## BeAl (P-6m2), at 6 GPa
DFT-r2SCAN results
atomic volume: 11.9 Å³ per atom

## ordered Ni<sub>2</sub>Ge<sub>0.5</sub>Si<sub>0.5</sub> (P-6m2), at 3 GPa
DFT-PBE results
volume change: -1.532 %

## MgMnOSe (Pm)
DFT-PBEsol results
maximum local spin moment: 4.606 μ_B

## MgZnHf<sub>2</sub>O<sub>6</sub> (R3)
DFT-PBE results
remark: doubtful
hole effective mass m<sub>h</sub>* harmonically averaged over directions: 2.222 m0

## cubic V<sub>4</sub>GaS<sub>8</sub>, +1.2% uniaxial deformation along [001]
DFT-PBE results
maximum local spin moment: 1.210 μ_B
strain-induced change in total energy: 0.739 meV/atom
uniaxial stress (+ tensile, − compressive): 1.158 GPa
experiment: unstrained V4GaS8 (rhombohedral lacunar spinel, R3m): ordered moment 0.22 μB (for V, 1.5 K, powder neutron diffraction)

## Mo<sub>2</sub>Pt<sub>3</sub>Pd (Pmm2)
PET-MAD-S 1.6 (machine-learned potential) results
atomic volume: 15.1 Å³ per atom

## SnGe<sub>2</sub>O<sub>6</sub> (C2/c), biaxially strained by -0.5% in the (001) plane
DFT-PBEsol results
longest Sn–X distance (X = first-shell neighbor): 2.135 Å
out-of-plane strain ε<sub>⊥</sub> for the (001) orientation: 0.221 %

## ordered Ta<sub>0.5</sub>Nb<sub>0.5</sub>C (P3m1)
PET-OMAD-S (machine-learned potential) results
bulk modulus: 288 GPa

## La2FeAlO6 (P4/mmm), at 10 GPa
DFT-r2SCAN results
density of states within about 0.2 eV of the Fermi energy: 0.231 states/eV per atom
spin polarization P close to the Fermi level: -53.14 %

## NiAs-type MnO
DFT-PBEsol results
maximum local spin moment: 4.192 μ_B
experiment: MnO (Fm-3m): ordered moment 4.79 μB (for Mn)

## LiV<sub>2</sub>O<sub>2</sub>F<sub>3</sub> (Cc)
DFT-r2SCAN results
theoretical k-mesh bandgap (can be wider than the actual bandgap, values under 0.1 eV given as 0): 0.39 eV

## InGa2AlO6 (R3)
DFT-r2SCAN results
theoretical minimum direct band gap: 3.471 eV

## ordered MoS<sub>1.5</sub>Se<sub>0.5</sub> (P3m1), +1% uniaxial deformation along [11-20]
PBE+D3(BJ) results
strain-induced change in total energy: 1.038 meV/atom
uniaxial stress (+ tensile, − compressive): 1.986 GPa

## Co2NiAg (R3m)
MACE-MPA-0 (machine-learned potential) results
isotropic shear modulus μ (Hill approximation): 65.50 GPa
Young's modulus (Voigt–Reuss–Hill average): 172.1 GPa
C11: 281.5 GPa
C12: 126.2 GPa
C13: 77.28 GPa
C33: 266.1 GPa

## CdZnTeSe (R3m), +3.6% shear, axes [1-100] and [0001]
DFT (LDA) results
remark: doubtful: it includes the strain energy of another functional's geometry
strain-induced change in total energy: 2.002 meV/atom

## SrLaGaO<sub>4</sub> (I4mm), [110] axis strained by +2%, remaining dimensions unchanged
WC results
electron band mass: 0.75 m0

## willemite-II Si<sub>3</sub>N<sub>4</sub>
DFT-PBEsol results
remark: without LO-TO splitting
highest-frequency Γ mode without LO–TO splitting: 921 cm⁻¹
experiment: Si3N4 (P63/m): highest zone-centre phonon 1047 cm⁻¹ (Raman)

## CdSnS<sub>2</sub> (R3m), +0.75% uniaxial deformation along [1-100]
PBE+D3(BJ) results
atomic volume: 26.9 Å³ per atom

## hexagonal close-packed Ni, [1-100] axis strained by +1.6%, remaining dimensions unchanged
DFT-PBEsol results
remark: doubtful
average Fermi velocity: 1.915 10⁵ m/s

## palmierite-type Sr<sub>3</sub>V<sub>2</sub>O<sub>8</sub>
DFT-PBEsol results
bulk modulus: 90 GPa

## GePb2O6 (C2)
GW (G₀W₀@PBE) results
theoretical minimum direct band gap: 0.745 eV

## ordered SnS<sub>0.5</sub>Se<sub>0.5</sub>, 2D sheet
HSE06@PBE results
valence band maximum below the vacuum level: 4.54 eV

## L12 Pt<sub>3</sub>Zn
DFT-PBEsol results
density of states within about 0.2 eV of the Fermi energy: 0.896 states/eV per atom
isotropic shear modulus μ (Hill approximation): 82.75 GPa
Young's modulus (Voigt–Reuss–Hill average): 223.4 GPa
C11: 317.7 GPa
C12: 212.8 GPa
C44: 112.3 GPa

## AgBiO<sub>2</sub> (R-3m)
DFT-HSE06 results
theoretical minimum direct band gap: 3.079 eV

## SrPbTi<sub>2</sub>O<sub>6</sub> (P4/mmm), biaxially strained by +1.2% in the (001) plane
DFT-PBE results
remark: doubtful
electron band mass: 0.66 m0

## Hf<sub>2</sub>ZrTiO<sub>8</sub> (Cmmm), biaxially strained by -1.2% in the (010) plane
DFT-PBEsol results
remark: without LO-TO splitting
highest-frequency Γ mode without LO–TO splitting: 815 cm⁻¹

## LiHgPO4 (Pnma)
SevenNet-0 (machine-learned potential) results
min. optical phonon freq. at Γ (imag. as negative): -117.1 cm⁻¹

## LiFeN (P6<sub>3</sub>mc), +1.5% uniaxial deformation along [0001]
DFT-PBEsol results
remark: without LO-TO splitting
highest-frequency Γ mode without LO–TO splitting: 748 cm⁻¹

## Cd<sub>4</sub>HfSnO<sub>8</sub> (P2/m), +1% (010) biaxial strain, out-of-plane dimension fixed
DFT-PBE results
hole effective mass m<sub>h</sub>* harmonically averaged over directions: 1.726 m0
strain-induced change in total energy: 2.118 meV/atom
average in-plane normal stress (+ tensile, − compressive): 2.787 GPa

## Ga<sub>2</sub>LuAlO<sub>6</sub> (R3), +2% uniaxial deformation along [0001]
DFT-r2SCAN results
theoretical minimum direct band gap: 4.088 eV

## cristobalite-type BAsO4 (I-4), +3% biaxial strain in the (110) plane
HSE06@PBE results
theoretical minimum direct band gap: 6.780 eV

## Ni<sub>2</sub>Ge (P6<sub>3</sub>/mmc)
PET-MAD-S 1.6 (machine-learned potential) results
atomic volume: 11.5 Å³ per atom